First-principles data

orthorhombic Cs<sub>2</sub>PdS<sub>2</sub>(100) surface (space group Cmc2<sub>1</sub>), slab thickness = 3.7 Å by HSE12+SOC -> EA 2.07 eV
tetragonal Mg<sub>3</sub>Zr (space group P4/mmm), neutral vacant Mg site (next to 12 Mg), 48-site supercell, μ_Zr at the Zr-rich limit by LDA (remark: doubtful: it includes the strain energy of another functional's geometry) -> E<sub>form</sub> 1.10 eV
monoclinic Fe<sub>4</sub>ZnGa(110) surface (space group C2/m), slab thickness = 14.0 Å by HISS -> work function 3.76 eV
1T-TiS<sub>2</sub>, Mo at the Ti position, 1 out of 9 by HSE06 -> theoretical gap between the highest occupied and lowest unoccupied levels 0.000 eV, cell spin magnetic moment 2 μ_B, largest on-site spin moment 1.683 μ_B
orthorhombic LuCuO<sub>3</sub> (space group Pnma) by r²SCAN+rVV10 -> theoretical widest band gap in the vicinity of the Fermi level 0.405 eV, theoretical gap between the highest occupied and lowest unoccupied levels 0.405 eV
TaFePt2 (space group I4/mmm), (100) surface, 3.8 Å film by v2-sregTM -> theoretical E<sub>g</sub> 0.00 eV
rhombohedral Ag<sub>6</sub>Cu(11-20) surface (space group R-3), slab thickness = 3.7 Å by HSE06 -> density of states within about 0.2 eV of the Fermi energy 0.236 states/eV per atom
monoclinic Co<sub>2</sub>Pt<sub>2</sub>NiAl(010) surface (space group C2/m), slab thickness = 3.7 Å by r2SCAN -> net spin moment 0.81 μB/atom
tetragonal In<sub>2</sub>GaAlSb<sub>4</sub> (space group P-4m2), Cd at the In position (site 2 of 3), 1 out of 8 by r2SCAN -> unit-cell parameter a 4.464 Å, cell length c 25.67 Å, doped-site bond distance d<sub>avg</sub>, averaged over the 4 nearest neighbours 2.805 Å, relative change in volume per atom -0.290 %
monoclinic ZrTiS<sub>2</sub>Se<sub>2</sub> (space group P2/m), ultrathin sheet, thickness 1 layer by rev-vdW-DF2 -> density of states within about 0.2 eV of the Fermi energy 0.134 states/eV per atom
fischesserite (Ag<sub>3</sub>AuSe<sub>2</sub>), Mg at the Au position, 1 out of 4 by HSE06 -> theoretical widest band gap in the vicinity of the Fermi level 0.569 eV, theoretical gap between the highest occupied and lowest unoccupied levels 0.000 eV [observed: undoped Ag3AuSe2 (I4132): band gap = 0.9 eV (powder, diffuse reflectance)]
orthorhombic Cd<sub>2</sub>ZnSeTe<sub>2</sub>(100) surface (space group Cmc2<sub>1</sub>), slab thickness = 19.8 Å by sX-LDA -> theoretical E<sub>g</sub> 1.77 eV
rhombohedral InScO<sub>3</sub> (space group R3m) by PBEsol -> V/N 12.8 Å³ per atom
monoclinic PtV<sub>2</sub>Te<sub>6</sub> (space group C2/m), ultrathin sheet, 2-layer by r²SCAN+D3(BJ) -> mean nearest-neighbour (NN) spacing 2.666 Å, distance between the outermost atomic planes 9.856 Å, mean layer spacing 6.109 Å
Mg4IrRhSn2 (space group P-6m2), neutral Sn vacancy (next to 3 Rh), 32-atom cell by HSE06 -> density of states within about 0.4 eV of the Fermi energy 0.364 states/eV per atom
cubic ZrPtCuAl(110) surface (space group F-43m), slab thickness = 4.5 Å by PBEsol -> E<sub>surf</sub> 1.76 J m-2
orthorhombic La<sub>6</sub>Ni<sub>4</sub>N<sub>6</sub>SbP<sub>3</sub> (space group Amm2) by PBEsol -> density of states within about 0.4 eV of the Fermi energy 0.336 states/eV per atom, alloy formation enthalpy from the I4/mmm parent compounds La<sub>3</sub>Ni<sub>2</sub>N<sub>3</sub>P<sub>2</sub> and La<sub>3</sub>Ni<sub>2</sub>N<sub>3</sub>Sb<sub>2</sub> 14.09 meV per atom
tetragonal LaHfRh<sub>2</sub> (space group P4/mmm) by HSEsol -> theoretical E<sub>g</sub> 0.00 eV
Ta4V4FeCo3 (space group P422) by r2SCAN -> theoretical E<sub>g</sub> 0.00 eV
Pd4Au3 (space group Immm), (010) surface, 5.9 Å film by r2SCAN -> density of states within about 0.2 eV of the Fermi energy 1.114 states/eV per atom
monoclinic Co<sub>2</sub>Pt<sub>3</sub>Ni<sub>4</sub>(100) surface (space group C2/m), slab thickness = 10.4 Å by HISS -> density of states within about 0.2 eV of the Fermi energy 0.269 states/eV per atom, near-E<sub>F</sub> spin polarization -20.56 %
orthorhombic Pt<sub>5</sub>In<sub>2</sub>(010) surface (space group Cccm), slab thickness = 12.2 Å by HSE06 -> density of states within about 0.2 eV of the Fermi energy 0.357 states/eV per atom
tetragonal ZrTiCoPd (space group P4mm) by PBEsol -> V/N 15.2 Å³ per atom
Zn2SnSiN4 (space group Pmn21) by MACE-MPA-0 (machine-learned potential) -> lowest ω<sub>opt</sub>(Γ) (< 0 if imaginary) 112.4 cm-1